HgAs2 (space group Pna21, no. 33) was studied in HSE06, where its calculated minimum direct energy gap equals 0.99 eV.
Within HSE06+D3, HfSnSe2S (space group Pmn21, no. 31) is found to have a calculated minimum direct energy gap of 1.14 eV, a ρ of 6.68 g/cm³ and a decomposition energy (negative if stable) of 20 meV per atom.
Within HSE06, Lu4N2Se3 (space group C2/m, no. 12) is found to have a calculated minimum direct energy gap of 2.36 eV.
Within r2SCAN, Ti3Co4Ge2Si (space group P3m1, no. 156) is found to have a calculated minimum direct energy gap of 0.67 eV.
Within r²SCAN0, LiCl (space group P63/mmc) is found to have a calculated minimum direct energy gap of 9.08 eV, a ρ of 2.14 g/cm³ and a decomposition energy (negative if stable) of 17 meV per atom. When LiCl (Fm-3m) is measured, the band gap is 9.4 eV and the density is 2.07 g/cm³ (theoretical density).
otavite (CdCO3) (space group R-3c) was studied in HSE06, where its calculated minimum direct energy gap equals 5.69 eV.
Within HSE06, ScPS4 (space group C2/m, no. 12) is found to have a calculated minimum direct energy gap of 2.52 eV.
Within r²SCAN+U, K2MnPdCl6 (space group P21/m, no. 11) is found to have a calculated minimum direct energy gap of 1.29 eV.
Ni2SeBr2 (space group P-3m1) was studied in HSE06+D3, where its calculated minimum direct energy gap equals 2.83 eV and its ρ equals 5.92 g/cm³.
Within r²SCANh, monoclinic Pb3(PO4)2 is found to have a calculated minimum direct energy gap of 5.01 eV, a calculated electronic band gap Eg with SOC included of 4.46 eV, a ρ of 7.26 g/cm³ and a decomposition energy (negative if stable) of -15 meV per atom. As measured, it has a density of 7.38 g/cm³ (low-temperature monoclinic, single crystal, directly measured density).
Within HSE06, PbCuO2 (space group P4/nmm, no. 129) is found to have a calculated minimum direct energy gap of 1.86 eV.
WTeO6 (space group R-3) was studied in HSE06, where its calculated minimum direct energy gap equals 3.93 eV.
Within HSE06, AcCuS2 (space group P21/c, no. 14) is found to have a calculated minimum direct energy gap of 2.81 eV.
Within HSE06, CoAuSe2Br4 (space group P21, no. 4) is found to have a calculated minimum direct energy gap of 1.14 eV.
Within HSE06, SmAgS2 (space group R-3m) (remark: 4f levels left out) is found to have a calculated minimum direct energy gap of 2.94 eV.
BiSbTe2Se (space group R3m, no. 160) was studied in HSE06, where its calculated minimum direct energy gap equals 0.58 eV.
Li8Sb2O8(O2) (space group Pc, no. 7) was studied in HSE06, where its calculated minimum direct energy gap equals 3.75 eV.
Sr2Sm2Zr3F22 (space group C2/m, no. 12) was studied in PBE0 (remark: 4f levels left out), where its calculated minimum direct energy gap equals 9.07 eV.
Within HSE06, CsRb3O2 (space group P-4m2) is found to have a calculated minimum direct energy gap of 2.70 eV.
Within HSE06, RbYbLuF6 (space group I4mm, no. 107) is found to have a calculated minimum direct energy gap of 0.90 eV.
Within HSE06, Cs2NiAs2 (space group Pmma, no. 51) is found to have a calculated minimum direct energy gap of 1.81 eV.
Ag3AsCl6 (space group C2/m, no. 12) was studied in r2SCAN, where its calculated minimum direct energy gap equals 1.42 eV.
KTlTe2 (space group I-4, no. 82) was studied in HSE06, where its calculated minimum direct energy gap equals 0.60 eV.
Tl3SbO3 (space group P31m, no. 157) was studied in HSE06, where its calculated minimum direct energy gap equals 2.61 eV.